Calculated properties

crystal	symmetry	method	result	measured
cubic Tl3VSe4	I-43m, no. 217	r2SCAN meta-GGA	ε_elec from r2SCAN 8.61	-
orthorhombic NaTcO3	Pnma, no. 62	r2SCAN meta-GGA	G-modulus 94.1 GPa; Young's modulus (Y) 232 GPa	-
trigonal Cu3PtTe2I3	P3m1, no. 156	HSE06 with spin-orbit coupling	calculated bandgap energy 0.50 eV	-
orthorhombic Tl2InBr3	Cmcm, no. 63	r2SCAN meta-GGA	ε_elec from r2SCAN 5.89	-
tetragonal K3ZnH5	I4/mcm, no. 140	DFT (PBE)	enthalpy of formation -0.23 eV atom⁻¹	-
Zr3SbH	Pm-3m	r2SCAN meta-GGA	net spin moment 0.00 μB per atom	-
tetragonal Cs2CuAlCl6	I-42m, no. 121	r2SCAN+rVV10	density ρ 2.72 g/cm³; energy relative to competing phases 88 meV atom⁻¹; cohesive energy (E_coh) 3.53 eV atom⁻¹	-
RbBiO2	C2/c	HSE06 hybrid DFT	calculated bandgap energy 2.96 eV	-
monoclinic ordered Hf0.5Ti0.5O2	P2/c, no. 13	HSE06 hybrid DFT	enthalpy of formation -3.40 eV atom⁻¹	HfTiO4 (orthorhombic alpha-PbO2 type, disordered, Pbcn): formation enthalpy -2034 kJ/mol (powder, 298 K, oxide-melt solution calorimetry with tabulated oxide enthalpies)
NaSbSe2	C2/c	DFT (PBE)	enthalpy of formation -0.65 eV atom⁻¹	-
orthorhombic Na2PdAs2	Cmcm, no. 63	r2SCAN meta-GGA	density ρ 4.40 g/cm³; cohesive energy (E_coh) 2.93 eV atom⁻¹	-
rock-salt MnTe	Fm-3m	r2SCAN+rVV10	V/N 24.3 Å³/atom	volume 26.73 Å³/atom (diffraction)